Calculated properties

DFT (PBE) run on sphalerite-type cadmium(II) selenide finished: mean atomic volume = 29 A^3/atom [experimental value: CdSe (P63mc): volume = 28.05 Å³/atom (diffraction)]
MACE-MPA-0 (machine-learned potential) run on rhombohedral CaCo2SnO6 (#155) finished: mean atomic volume = 11 A^3/atom
DFT (PBEsol) run on hexagonal diamond (carbon), -2% biaxial strain parallel to (0001) (remark: without LO-TO splitting) finished: ω_max(Γ) = 1384 cm^-1 [experimental value: unstrained C (diamond, Fd-3m): highest zone-centre phonon = 1332.3 cm⁻¹ (triply degenerate, only first-order mode, Raman)]
DFT (PBEsol) run on orthorhombic TlGaPAs (#25), +0.75% biaxial strain parallel to (001) (remark: without LO-TO splitting) finished: ω_max(Γ) = 306 cm^-1
rev-vdW-DF2 run on h-boron nitride (#194), -2% biaxial strain parallel to (0001) finished: strain component in the direction normal to (0001) = -0.337 %
r2SCAN+rVV10 run on hexagonal carborundum (SiC) (#187), -1% uniaxial deformation along [1-100] finished: frequency of the lowest Γ-point optical mode (negative values denote imaginary frequencies) = 61.31 cm^-1
DFT (PBE) run on cubic barium titanium oxide, at 6 gigapascals finished: calculated Eg = 1.8 eV [experimental value: BaTiO3 (Pm-3m) at ambient pressure: band gap = 3.41 eV (thermal gap from high-temperature equilibrium conductivity (above 600 C), conductivity minimum vs PO2)]
DFT (r2SCAN) run on HfZr2Ti2N5 (R3m), +1.6% biaxial strain in the (0001) plane finished: mean atomic volume = 11 A^3/atom
DFT (PBE) run on HfZrVSe6, two-dimensional structure finished: E_f = -1.1 eV per atom
PBE+D3(BJ) run on delta-AuSn finished: DOS near EF (about ±0.2 eV) = 0.323 states/eV per atom, average band velocity magnitude at EF = 11.37 10⁵ m/s, isotropic shear modulus μ (Hill approximation) = 22.11 GPa, Young's modulus (Voigt–Reuss–Hill average) = 61.00 GPa, elastic constant C11 = 102.8 GPa, elastic constant C12 = 79.26 GPa [experimental value: Young's modulus = 87 GPa (nanoindentation)]
DFT (PBE) run on orthorhombic Cd2Zn3O5 (#71), at 4 gigapascals (remark: doubtful) finished: DOS near EF (about ±0.2 eV) = 0.054 states/eV per atom
DFT (PBE) run on TiTaNbCo9 (P4mm), -1.6% biaxial strain in the (100) plane finished: mean atomic volume = 12 A^3/atom
DFT (LDA) run on tetragonal CdHgTe2 (#123), +1.5% uniaxial deformation along [001] finished: DOS near EF (about ±0.2 eV) = 0.481 states/eV per atom, strain-induced change in total energy = 1.769 meV atom⁻¹, stress along the uniaxial loading direction (positive for tension) = 1.387 GPa
r2SCAN+rVV10 run on hexagonal NiMn (#187) (remark: not the ground state; doubtful) finished: mean atomic volume = 10 A^3/atom [experimental value: NiMn (P4/mmm): volume = 11.89 Å³/atom (diffraction)]
PET-OMat-S (machine-learned potential) run on Pb6Sn2Se3Te5 (Amm2) finished: mean atomic volume = 33 A^3/atom
rev-vdW-DF2 run on WZrSe2Te2 (P3m1) finished: calculated density = 7.611 g/cm3, mean distance to the closest neighbouring atom = 2.693 angstrom, lattice parameter a = 3.567 angstrom, c-axis lattice parameter = 13.63 angstrom, average Zr-site bond length (6 nearest neighbors) = 2.785 angstrom